Calculated properties

## Zn4S3O (P-43m)
PET-OMAD-S+D3(BJ) (machine-learned potential) results
volume: 16.7 Å³/atom

## Ag2InGaS4 (I-4, tetragonal), neutral Ag_Ga, 32-atom cell, μ_i = μ_i(pure element)
PBE results
formation energy: 2.81 eV

## Ga4AlP4Sb (Cm, monoclinic)
r2SCAN+SOC results
remark: doubtful: it includes the strain energy of another functional's geometry
formation energy: -0.46 eV/atom

## W3MoS8 (Pmm2, orthorhombic), Br_S (site 2 of 4), substitution level 1/16
r2SCAN+rVV10 results
remark: doubtful
net spin moment of the cell: 0.308 μB
largest spin moment on one atom: 0.067 μB

## SiSn (P3m1, trigonal), neutral V_Sn (site 1 of 3), 24-atom host supercell, Si-rich regime
SCAN results
remark: doubtful: it includes the strain energy of another functional's geometry
formation energy: 2.39 eV

## LaYO3 (P3m1), Ti substituting for Y, under -1.2% of biaxial strain in the (0001) plane, 25% Ti
AM05 results
net spin moment of the cell: 1 μB
largest spin moment on one atom: 0.426 μB

## CaCoAuAl9 (P-6m2, hexagonal), Ga_Al (10-fold site), substitution level 1/18
PBE results
remark: doubtful: it includes the strain energy of another functional's geometry
substitution energy: 0.15 eV

## MoSSe (P-3m1), sheet, 1 layer
PBE+D3(BJ) results
theoretical band gap: 1.68 eV
lab value: MoSSe (P3m1): optical gap 1.68 eV (film, 1 layer, photoluminescence)

## ScAlN2 (R-3m), S substituting for N, 1 in 14
PBE results
remark: doubtful: it includes the strain energy of another functional's geometry
substitution energy: 2.29 eV

## HfTaN2 (P-6m2, hexagonal), neutral N_i, 36-atom cell, μ_i = μ_i(pure element)
SCAN results
remark: doubtful: it includes the strain energy of another functional's geometry
formation energy: 3.07 eV

## GaAlNAs (P3m1, trigonal), (11-20)-oriented surface, slab thickness = 7.1 Å
SevenNet-0 (machine-learned potential) results
surface energy: 0.16 J/m2

## ilmenite-type lithium tantalate
PBEsol results
remark: doubtful
mean electron effective mass: 2.81 m_e

## TiV3O8 (P2/m, monoclinic)
PBE results
density of states within about 0.4 eV of the Fermi level: 0.449 states/eV per atom
spin polarisation near the Fermi level: 86.07 %
largest spin moment on one atom: 1.001 μB

## 2H-SiGe, neutral Si_Ge, 48-atom host supercell, Ge-rich regime
r2SCAN results
remark: doubtful: it includes the strain energy of another functional's geometry
formation energy: -0.09 eV

## BiSbTe3 (R3m, rhombohedral)
PBE+D3(BJ) results
remark: doubtful: the gap is so narrow that the bands may be crossed or inverted
theoretical smallest direct gap: 0.060 eV

## titanium phosphide (Fm-3m, cubic)
r2SCAN results
density of states within about 0.4 eV of the Fermi level: 0.640 states/eV per atom

## SnBiSbSe4 (R3m, rhombohedral)
LDA results
formation energy: -0.35 eV/atom

## MnSe2 (Pa-3), (001) surface, 5.8 Å film
r2SCAN results
remark: not the ground state
largest spin moment on one atom: 3.375 μB

## PbSi4CGe4 (Imm2, orthorhombic), Sb_Ge (site 1 of 4), x_Sb = 12.5%
LDA results
density of states within about 0.4 eV of the Fermi level: 0.172 states/eV per atom

## β-silicon nitride (P63/m, hexagonal), neutral V_N (site 2 of 2), 28-atom host supercell, Si-rich regime
PW91 results
remark: doubtful: it includes the strain energy of another functional's geometry
formation energy: 3.63 eV

## HfZr2TiSi4 (Pm, monoclinic), neutral Si_i, 32-atom simulation cell
PBE results
density of states within about 0.4 eV of the Fermi level: 0.374 states/eV per atom

## InSc2N3 (Immm, orthorhombic), (0 1 0)-oriented surface, slab thickness = 4.5 Å
LDA results
ionization energy: 4.52 eV

## aluminum tantalate (C2/c, monoclinic), (0 1 0)-oriented surface, slab thickness = 15.0 Å
RPBE results
remark: doubtful: it includes the strain energy of another functional's geometry
surface energy: 1.12 J/m2

## wurtzite magnesium oxide (P63mc, hexagonal), (10-10)-oriented surface, slab thickness = 8.6 Å
LDA results
electron affinity: 2.78 eV
lab value: MgO (Fm-3m): electron affinity 1 eV

## In2TeSe (Cm), sheet, 2 layers
PBE+D3 results
remark: doubtful
electron affinity: 4.30 eV

## YInSSe2 (R3m, rhombohedral)
HSE06@PBE results
theoretical smallest direct gap: 2.505 eV

## Sc5InN6 (C2/m), (100) surface, 6.8 Å film
PBEsol results
ionization energy: 3.78 eV

## LiBiI4 (Imma, orthorhombic), (1 1 0)-oriented surface, slab thickness = 12.5 Å
PBE results
ionization energy: 6.23 eV

## AlB2-type zirconium diboride
PBEsol results
density of states within about 0.4 eV of the Fermi level: 0.090 states/eV per atom

## bismuth telluride, Sb_Te (6-fold site) in a sheet, substitution level 1/21
WC results
work function: 5.31 eV

## Ge2SbBiS5 (P3m1)
LDA results
theoretical smallest direct gap: 0.469 eV

## RuRhGa2 (Fm-3m), (110) surface, 10.6 Å film
PBE results
remark: doubtful: it includes the strain energy of another functional's geometry
surface energy: 1.53 J/m2